{"compound": "BaSrCa2Sb2O", "space_group": "I4mm", "method": "HISS", "calculated min. direct gap [eV]": 1.490}
{"compound": "Cs2In2As2O(110) slab", "space_group": "C2/m, monoclinic", "system": "12.1 Å thick", "method": "HSE12", "calculated min. direct gap [eV]": 1.835}
{"compound": "MgZrN2(110) slab", "space_group": "I41/amd, tetragonal", "system": "7.9 Å thick", "method": "DFT (PBEsol)", "calculated min. direct gap [eV]": 0.679}
{"compound": "YI3", "space_group": "R-3, rhombohedral", "system": "two-dimensional crystal, 2 monolayers", "method": "r2SCAN+rVV10", "calculated min. direct gap [eV]": 3.508}
{"compound": "Ge5SSe3Te", "space_group": "R3m, rhombohedral", "method": "hybrid DFT (HSE06)", "calculated min. direct gap [eV]": 0.857}
{"compound": "Rb2ZrCl4Br2(010) slab", "space_group": "C2/m, monoclinic", "system": "10.9 Å thick", "observed": "bulk Rb2ZrCl4Br2 (alloy, Fm-3m): optical gap = 3.78 eV (optical band gap)", "method": "HSEsol", "calculated min. direct gap [eV]": 4.486}
{"compound": "Li2Ba2SbBi(11-20) slab", "space_group": "P-6m2, hexagonal", "system": "4.9 Å thick", "method": "hybrid DFT (HSE06)", "calculated min. direct gap [eV]": 1.060}
{"compound": "At2Br", "space_group": "C2, monoclinic", "method": "HSE06+D3(BJ)", "calculated min. direct gap [eV]": 1.661}
{"compound": "HfSnS4", "space_group": "P21/m", "system": "sheet, 2 layers", "method": "DFT-LDA", "calculated min. direct gap [eV]": 1.475}
{"compound": "Ga5PAs3Sb(11-20) slab", "space_group": "R3m, rhombohedral", "system": "6.1 Å thick", "method": "hybrid DFT (HSE06)", "calculated min. direct gap [eV]": 0.932}
{"compound": "SrSn2Te3(100) slab", "space_group": "Immm, orthorhombic", "system": "9.1 Å thick", "method": "DFT-LDA", "calculated min. direct gap [eV]": 1.055}
{"compound": "FrLi2As", "system": "(010) surface slab, approximately 14 Å thick, indexed in the unit cell of the ordered structure", "method": "hybrid DFT (HSE06)", "calculated min. direct gap [eV]": 1.201}
{"compound": "AuTlBr4", "space_group": "C2/m, monoclinic", "system": "two-dimensional crystal, 1 monolayer", "method": "hybrid DFT (HSE06)", "calculated min. direct gap [eV]": 1.808}
{"compound": "GeBiSbTe4", "space_group": "C2/m, monoclinic", "system": "two-dimensional crystal, 1 monolayer", "observed": "bulk GeBiSbTe4 (trigonal, R-3m): band gap = 0.2 eV", "method": "HSE06@PBE", "calculated min. direct gap [eV]": 1.309}
{"compound": "InSiO3", "space_group": "P-31m", "system": "(11-20) surface, 4.8 Å film", "method": "hybrid DFT (HSE06)", "calculated min. direct gap [eV]": 3.855}
{"compound": "SnZnSSe", "space_group": "P3m1, trigonal", "system": "two-dimensional crystal, 3 monolayers", "method": "TASK", "calculated min. direct gap [eV]": 2.212}
{"compound": "GaAl4N2As3(11-20) slab", "space_group": "R3m, rhombohedral", "system": "5.5 Å thick", "method": "HISS", "remark": "doubtful: the cells may differ in a second way, such as a distortion that only some of them made, so their differences needn't come from the stated change", "calculated min. direct gap [eV]": 1.513}
{"compound": "ordered InAs0.4Sb0.6(010) slab", "space_group": "Cm, monoclinic", "system": "9.0 Å thick", "observed": "bulk InAs0.4Sb0.6 (alloy, F-43m): optical gap = 0.1 eV (298 K, approximate composition of gap minimum; may be raised by Moss-Burstein shift, optical absorption)", "method": "hybrid DFT (HSE06)", "calculated min. direct gap [eV]": 1.348}
{"compound": "CaZnAs(001) slab", "space_group": "C2/m, monoclinic", "system": "12.7 Å thick", "method": "HISS", "calculated min. direct gap [eV]": 1.622}
{"compound": "Mo3S3SeTe2", "space_group": "Cm", "system": "sheet, 1 layer", "method": "HSE06+D3", "calculated min. direct gap [eV]": 2.001, "hole effective mass (harmonic mean over directions) [m0]": 0.740}
{"compound": "BeHg4Te5", "system": "(010) surface slab, ~9 Å thick, indexed on the ordered crystal's axes, outermost Te replaced by Se", "method": "hybrid DFT (HSE06)", "calculated min. direct gap [eV]": 1.360}
{"compound": "Nb2O3", "space_group": "R-3, rhombohedral", "method": "N12-SX", "calculated min. direct gap [eV]": 0.830}
{"compound": "HPbOI", "space_group": "C2/m", "system": "sheet, 2 layers", "method": "GLLB-SC", "calculated min. direct gap [eV]": 3.929}
{"compound": "AgCl(11-20) slab", "space_group": "R3m, rhombohedral", "system": "10.4 Å thick", "observed": "bulk AgCl (Fm-3m): smallest direct gap = 5.15 eV (single crystal, direct transition at zone centre)", "method": "HSE12", "calculated min. direct gap [eV]": 3.317}